crystal & space group & system & theory & remark & calculated band gap Eg [eV] & measured \\
\hline
monoclinic LaAgSe2 & No. 14 & - & TASK & - & 2.0 & - \\
monoclinic MgSb2Se4 & No. 12 & - & HSE06 hybrid DFT & - & 1.6 & - \\
SmTh3Pt12 & P4/mmm & - & r2SCAN meta-GGA & 4f levels left out & 0.0 & - \\
trigonal Dy2CF2 & No. 164 & start: r²SCAN & GW (G0W0@r²SCAN) & 4f levels left out & 2.2 & - \\
GaSbSe3 & Pnma & - & G0W0 with spin-orbit coupling & - & 1.5 & - \\
trigonal Li2Zn2W2O9 & No. 165 & - & HSE06 hybrid DFT & - & 4.3 & - \\
orthorhombic GaGeBr & No. 63 & - & DD-r²SCANH with spin-orbit coupling & - & 1.1 & - \\
orthorhombic HfSnO4 & No. 65 & - & HSE06 hybrid DFT & - & 4.1 & - \\
tetragonal AgHg2AlTe4 & No. 121 & - & HSE06 hybrid DFT & - & 1.0 & - \\
rhombohedral ordered ZnSe0.8S0.2 & No. 160 & - & HSE06 hybrid DFT & - & 2.5 & ZnSe0.8S0.2 (P63mc): band gap 2.84 eV (nanostructure, UV-vis absorption edge) \\
tetragonal Cu2InBSe4 & No. 121 & - & HSE06 hybrid DFT & - & 0.8 & - \\
trigonal InSnO3 & No. 162 & - & evGW0 & - & 2.8 & - \\
tetragonal MgCd2ZnSe4 & No. 82 & - & HSE06 hybrid DFT & - & 2.2 & - \\
sinoite (disilicon dinitride oxide) & - & - & HSE06 hybrid DFT & - & 6.7 & - \\
cubic Zn3BeTe4 & No. 215 & - & HSEsol & - & 2.7 & - \\
tetragonal ZnGaAlS4 & No. 82 & - & G0W0 with spin-orbit coupling & - & 4.5 & - \\
monoclinic strontium metaniobate & - & - & DD-r²SCANH with spin-orbit coupling & - & 5.3 & band gap 4.18 eV (powder, UV-vis diffuse reflectance absorption edge) \\
monoclinic Ag2HgGeS4 & No. 7 & - & HSE06 hybrid DFT & - & 1.6 & - \\
trigonal Sc2O2Se & No. 164 & - & DD-r²SCANH with spin-orbit coupling & - & 2.3 & - \\
orthorhombic SrCuN & No. 62 & - & HSE06 hybrid DFT & - & 1.1 & - \\
monoclinic Sb4O5I2 & No. 14 & - & HSE06 hybrid DFT & - & 2.5 & - \\
tetragonal K2SrTa2O7 & No. 139 & - & HSE06 hybrid DFT & - & 3.6 & optical gap 3.8 eV (roughly, at an unstated temperature, by diffuse reflectance, on a powder) \\
monoclinic BaTe3O7 & No. 14 & - & DD-RSH-CAM with spin-orbit coupling & - & 5.5 & - \\
monoclinic Zn2Sn2Sb3As & No. 5 & - & HSE06 hybrid DFT & - & 0.5 & - \\
orthorhombic HfGeS3 & No. 62 & - & HSE06 hybrid DFT & - & 1.7 & - \\
trigonal BaSn4O9 & No. 150 & - & HSE06 hybrid DFT & - & 3.7 & - \\
orthorhombic SrPdPb & No. 62 & - & r2SCAN meta-GGA & - & 0.0 & - \\
orthorhombic Tl2PbO4 & No. 62 & - & HSE06 hybrid DFT & - & 2.1 & - \\
C & Immm & - & GW (G0W0@r²SCAN) & - & 1.8 & C (diamond, Fd-3m): band gap 5.4 eV (298 K) \\
monoclinic In2Se5 & No. 12 & - & HSE06 hybrid DFT & - & 1.5 & - \\
monoclinic SrLaMgRuO6 & No. 4 & - & HSE06 hybrid DFT & - & 2.5 & - \\
CuBeGaSe3 & C2221 & - & HSE06 hybrid DFT & - & 2.1 & - \\